Computed values

| Crystal | Symmetry | System | Method | Result | experiment |
|---|---|---|---|---|---|
| TiF2 | Pnma | - | HSE06 | theoretical E_gap 2.38 eV | - |
| Mn2Pd5I | P-4m2 | - | r2SCAN | magnetic moment per atom 0.01 μB per atom | - |
| vanadium tungsten oxide (V2W3O14) | P2_1/m, #11 | - | r2SCAN | optical dielectric constant calculated with r2SCAN 5.68 | - |
| Na-Pt-Al compound NaPt2Al4 | R-3m, #166 | - | PBEsol | magnetic moment per atom 0.00 μB per atom | - |
| strontium bismuth oxide (SrBiO3) | R-3, #148 | - | r2SCAN | mean atomic volume 15.7 Å³ per atom | SrBiO3 (P21/c): volume = 15.38 Å³/atom (diffraction) |
| lanthanum nickel iridium oxide (La2NiIrO6) | P2_1/c, #14 | - | r2SCAN+U | elastic shear modulus 55 GPa; Young's modulus 150 GPa | - |
| zinc-blende CdTe(110) slab | - | - | r2SCAN | surface energy γ 0.27 J/m2 | - |
| scandium tin bromide (Sc2Sn3Br12) | R3c, #161 | - | HSE06 | theoretical E_g^dir 3.55 eV; theoretical E_g (with SOC) 3.36 eV | - |
| rubidium iron selenide (RbFeSe2) | C2/c, #15 | (010) surface, sites: 1 | the study of adsorption in the RPA (on RPBE's orbitals and r2SCAN+rVV10's structures) | RPA adsorption energy of H 0.73 eV | - |
| FeSi-type RuSi | P213 | - | r2SCAN+rVV10 | ΔE_f -0.67 eV atom⁻¹ | RuSi (phase not stated): formation enthalpy = -67 kJ/mol (298 K) |
| La2O3 | P21/m | - | HSE06 | theoretical E_g^dir 4.96 eV | La2O3 (C-form, Ia-3): optical gap = 5.6 eV (film, onset of strong absorption, UV absorption edge) |
| barium scandium oxide (Ba2Sc2O5) | Ima2, #46 | - | HSE06 | theoretical E_g^dir 4.21 eV; theoretical E_g (with SOC) 4.20 eV | - |
| cesium lanthanum titanium oxide (CsLaTi2O6) | Pm-3m, #221 | - | r2SCAN+rVV10 | magnetic moment per atom 0.00 μB per atom | - |
| niobium gold nitride (Nb8Au3N4) | R3m, #160 | (0001) surface, slab: large | learned potential, on a structure that it relaxed and DFT didn't | MLIP adsorption energy of CO at the MLIP-relaxed geometry, without DFT relaxation -0.51 eV | - |
| B4 Co19 Si8 | C2, #5 | - | r2SCAN | magnetic moment per atom 0.52 μB per atom | - |
| Ac2 Gd1 I2 K1 O4 | P4/mmm, #123 | - | an estimate of Ce³⁺'s light (PBEsol ΔSCF and a learned potential's force constants) | estimated Stokes shift of the Ce³⁺ emission 0.63 eV; predicted full width at half maximum of each of the two Ce³⁺ emission sub-bands at 300 K 340 meV | - |